First-principles data

At the DFT (PBEsol) level, SrPbMgH6 in P3m1 (on the lattice of BaSrMgH6) shows a c33 of 50.17 GPa, a c44 of 15.41 GPa, a Poisson's ratio (Hill) of 0.191, a speed of sound (longitudinal, polycrystalline) of 3.322 km/s, an aggregate shear-wave velocity V_S of 2.054 km/s and a θ_D from elastic constants of 289.6 K.

At the PET-OMAD-S (machine-learned potential) level, CaC2 in I4/mmm shows a volume per atom of 15.4 Å³/atom. When CaC2 (P-1) is measured, the volume is 16.32 Å³/atom (diffraction).

According to HSE06 hybrid DFT, CaHPZn in P63mc has a computed E_g of 1.59 eV.

At the r2SCAN meta-GGA level, Fe3Mo in Pm-3m (remark: doubtful) shows a c12 of 197.7 GPa, a c44 of 127.7 GPa, a maximum site-projected spin moment of 1.819 Bohr magnetons, a Poisson's ratio (Hill) of 0.359, a speed of sound (longitudinal, polycrystalline) of 5.799 km/s and an aggregate shear-wave velocity V_S of 2.721 km/s.

According to TASK, Sr2LaTaO6 in R-3 has a computed E_g of 5.14 eV.

According to r2SCAN meta-GGA, As3In7P2Sb2 in R3m has a volume per atom of 29.5 Å³/atom.

At the rSCAN level, AlPSSn in P3m1 shows a computed minimum vertical band gap of 1.461 eV.

At the HSE06+D3(BJ) level, In2Te3 in Fmm2 shows a computed E_g of 0.30 eV. In experiments on In2Te3 (α, F-43m), the band gap is 1.1 eV (298 K).

According to HSE06 hybrid DFT, Sc2Ge2O5 in P-3m1 has a computed E_g of 1.59 eV.

At the DFT-LDA level, RuCoNiAl3 in P-3m1 (P-3m1 order with 100% unlike pairs) (remark: doubtful: it includes the strain energy of another functional's geometry) shows a ΔE_f of -0.66 eV per atom.

At the DFT (PBEsol) level, Ag3Ni in P4/nmm (cell parameters taken from NiPt3) shows an average nearest-neighbor distance of 2.598 Å and an average Ag-site bond length (first coordination sphere) of 2.762 Å.

At the r2SCAN+D4 level, C18H10S2 in P21/c shows a volume per atom of 10.4 Å³/atom. When C18H10S2 (P21/c) is measured, the volume is 10.55 Å³/atom (120 K, diffraction).